Formula & Space group & Case & Method & Remark & Result & measured \\
\hline
ZnCd$_{5}$SSe$_{5}$ & Cm & uniaxial strain ε = -1.2% along [010] & LAK & - & electron effective mass m* 0.13 m0 & - \\
Al$_{2}$GaIn$_{3}$N$_{6}$ & P3m1 & uniaxial strain ε = +0.8% along [11$\bar{2}$0] & PBE & - & length of lattice vector a 3.363 Å; unit-cell edge length c 16.49 Å; mass per unit volume 5.648 g/cc; ⟨d$_{NN}$⟩ 1.997 Å; shortest bond length from Ga to its first coordination sphere 1.951 Å; longest Ga–neighbour distance in the first coordination sphere 2.039 Å & - \\
Ge$_{3}$Si & P6$_{3}$mc & [0001]–[1$\bar{1}$00] shear strain: +3% & PBEsol & - & ⟨d$_{NN}$⟩ 2.421 Å; shortest bond length from Si to its first coordination sphere 2.411 Å; longest Si–neighbour distance in the first coordination sphere 2.430 Å & - \\
FeKSSe & Cc & ε$_{biax}$ = +2.4% in the (001) plane & PBEsol & not the ground state & cell volume per atom 25 Å^3/atom & - \\
AgI & Fm-3m & - & LDA & - & cell volume per atom 26 Å^3/atom & AgI (P6mm): volume = 34.45 Å³/atom (diffraction) \\
ZrVC2 & R-3m & - & WC & - & heat of formation -0.7 eV per atom & - \\
SnGaAlO$_{5}$ & P2/m & - & PBE & - & theoretical direct gap E$_{g}$,dir 2.060 eV & - \\
2H-NbLiS$_{2}$ & - & - & PBEsol & - & mass per unit volume 4.434 g/cc; ⟨d$_{NN}$⟩ 2.489 Å; length of lattice vector a 3.329 Å; unit-cell edge length c 12.80 Å; mean bond length between the Li site and its 14 nearest neighbours 2.965 Å & a = 3.331, c = 12.9 Å \\
VTaO$_{5}$ & P2/m & under 10 GPa pressure & LDA & - & harmonic mean of the directional hole effective masses 2.002 m0 & - \\
IrRu & P$\bar{6}$m2 & ε$_{biax}$ = -1.2% in the (0001) plane & PBEsol & - & cell volume per atom 13 Å^3/atom & - \\
SbNbC$_{2}$ & P6$_{3}$mc & - & PET-OMAD-S (machine-learned potential) & doubtful: it includes the strain energy of another functional's geometry & heat of formation 0.7 eV per atom & - \\
MoSnLi$_{2}$O$_{6}$ & R3 & - & LDA & - & theoretical energy band gap 2.1 eV & - \\
MoSTe & - & ultrathin sheet & HSE06 & doubtful & E$_{vac}$ − E$_{VBM}$ 6.3 eV & - \\
CuSbF$_{2}$Cl$_{2}$ & P4mm & - & PBE+D3(BJ) & - & length of lattice vector a 3.657 Å; unit-cell edge length c 7.985 Å; mass per unit volume 4.574 g/cc; ⟨d$_{NN}$⟩ 2.300 Å & - \\
PbH$_{2}$ & Pnma & - & PBE0@PBE & - & theoretical energy band gap 2.0 eV & - \\
AlScN$_{2}$ & P3m1 & at the lattice parameters of GaAlN$_{2}$ & PBE & - & wavenumber of the lowest-lying optical phonon at the Brillouin zone centre (negative if imaginary) 179.1 1/cm; ε$_{∞}$ (isotropic average) 5.825; polarization-averaged long-wavelength refractive index 2.413; refractive index difference n$_{e}$ − n$_{o}$ -0.035 & - \\
WMoP2I2 & Pmc21 & -1% uniaxial strain along [001] & r²SCAN+rVV10 & - & average DOS within approximately ±0.4 eV of the Fermi level 0.548 states/eV per atom & - \\
Ni6AuCu2Sn3 & P-3m1 & +2% biaxial strain in the (0001) plane, other dimensions held & PBEsol & - & ⟨d$_{NN}$⟩ 2.551 Å; shortest bond length from Sn to its first coordination sphere 2.535 Å; longest Sn–neighbour distance in the first coordination sphere 3.058 Å & - \\
AlGaSb$_{2}$ & Cm & uniaxial strain ε = +0.8% along [001] & PET-OMAD-S (machine-learned potential) & - & cell volume per atom 29 Å^3/atom & - \\
Fe2SiO5 & Cmc21 & - & PBE+U & - & length of lattice vector a 14.01 Å; lattice constant b 4.777 Å; unit-cell edge length c 5.167 Å & - \\
TiZrPb$_{2}$O$_{6}$ & P4/mmm & at the lattice parameters of Ba$_{2}$ZrTiO$_{6}$ & PBE & - & ⟨d$_{NN}$⟩ 2.186 Å; mean bond length between the Pb site and its 12 nearest neighbours 2.925 Å & - \\
Al3As2Sb & I-4m2 & - & r²SCAN & - & wavenumber of the lowest-lying optical phonon at the Brillouin zone centre (negative if imaginary) 78.27 1/cm; ε$_{∞}$ (isotropic average) 9.018; polarization-averaged long-wavelength refractive index 3.003 & - \\
Pt3Ga2Sb2 & C2/m & - & PET-OMat-S (machine-learned potential) & - & polycrystalline shear modulus in the Voigt-Reuss-Hill approximation 28.19 GPa; aggregate Young's modulus Y (VRH) 77.81 GPa & - \\
PbHfSr$_{2}$O$_{6}$ & I4/m & - & PBE & - & cell volume per atom 15 Å^3/atom & - \\
AlPt$_{3}$Na & P6/mmm & - & SevenNet-0 (machine-learned potential) & - & cell volume per atom 18 Å^3/atom & - \\
Mo$_{2}$S$_{2}$SeTe & P3m1 & uniaxial strain ε = -2% along [11$\bar{2}$0] & PBE+D3(BJ) & - & cell volume per atom 19 Å^3/atom & - \\
NbZrBaNaO$_{6}$ & F$\bar{4}$3m & - & LDA & doubtful & harmonic mean of the directional hole effective masses 1.403 m0 & - \\
SnCo$_{2}$CaO$_{6}$ & R32 & - & PBEsol & - & cell volume per atom 10 Å^3/atom & - \\
RbCs$_{5}$Br$_{6}$ & P2/m & - & WC & - & compression modulus 18 GPa & - \\
YSc2P3 & P4/mmm & - & BLYP & - & average DOS within approximately ±0.4 eV of the Fermi level 0.116 states/eV per atom & - \\
Sn5Ge3 & Cm & - & optB88-vdW & - & cell volume per atom 32 Å^3/atom & - \\
Ti$_{3}$SeS$_{2}$ & Cm & uniaxial strain ε = -1.6% along [100] & PBEsol & - & cell volume per atom 15 Å^3/atom & - \\